Computed values

According to r2SCAN, Be2Cu6Si3 (Ibam, orthorhombic) has a volume of 11.6 Å³/atom.
According to r2SCAN+U, CuGeF6 (P-1, triclinic) has a volume of 11.6 Å³/atom.
According to r2SCAN, HgSr2 (Pnma, orthorhombic) has a volume of 38.4 Å³/atom.
At the HSE06+D3 level, In2Te3 (R-3m) shows a volume of 28.8 Å³/atom. In the lab, In2Te3 (F-43m) shows a volume of 35.18 Å³/atom (diffraction).